orthorhombic Cr2TiNbO8 (Imm2) / PBE+U / theoretical band gap: 0.1 eV
tetragonal MnPd2Zn (I4/mmm) / r²SCAN / theoretical band gap: 0.0 eV
orthorhombic LiSbS2 (Pna21) / r²SCAN / theoretical band gap: 0.8 eV
orthorhombic KLi2Bi (Pmmn) / HSE06 / theoretical band gap: 0.8 eV
tetragonal Tc3P (I-42m) / r²SCAN / theoretical band gap: 0.0 eV
monoclinic potassium hexabromostannate / HSE06 / theoretical band gap: 2.6 eV
weberite-type Y3TaO7 (C2221) / r2SCANh / theoretical band gap: 5.0 eV
La2CoOs3B4 (C2) / r²SCAN / theoretical band gap: 0.0 eV
rhombohedral CsLaS2 (R-3m) / HSE06 / theoretical band gap: 3.3 eV
orthorhombic ScSeBr (Pmmn) / DD-r2SCANH with spin-orbit coupling / theoretical band gap: 2.8 eV
cubic copper aluminum sulfide (F-43m) / r²SCAN / theoretical band gap: 0.0 eV [experimental value: CuAlS2 (chalcopyrite, I-42d): band gap 3.5 eV]
orthorhombic ScTaNi2Si2 (Pmn21) / r²SCAN / theoretical band gap: 0.0 eV
Rb3TaS4 (Pnma) / HSE06 / theoretical band gap: 3.9 eV
rhombohedral MgInF3 (R-3) / DD-r2SCANH with spin-orbit coupling / theoretical band gap: 2.4 eV
triclinic Li2Sr6Cr2ON8 (P-1) / r²SCAN / theoretical band gap: 2.0 eV
monoclinic Sc7Ti3Ge2Si8 (Pm) / PBE / theoretical band gap: 0.0 eV
rhombohedral CsLaCd3Te5 (R3m) / HSE06 / theoretical band gap: 1.9 eV
Ba2ZnN2 (I4/mmm) / DD-RSH-CAM with spin-orbit coupling / theoretical band gap: 1.6 eV
ideal beta-cristobalite germania / HSE06 / theoretical band gap: 5.0 eV [experimental value: GeO2 (rutile, P42/mnm): optical gap 5.35 eV (direct-allowed transition)]
LuAgSe2 (P212121) / HSE06 / theoretical band gap: 2.0 eV
hexagonal FeInO3 / PBE / theoretical band gap: 0.5 eV
rhombohedral Li2GeTeO6 (R3) / r2SCANh / theoretical band gap: 5.2 eV [experimental value: band gap 4.65 eV (powder, diffuse reflectance)]
Ni2Se3S (P21) / r2SCAN+rVV10 / theoretical band gap: 0.0 eV
CrVO4-type VPO4 (Cmcm) / r2SCAN+U / theoretical band gap: 1.5 eV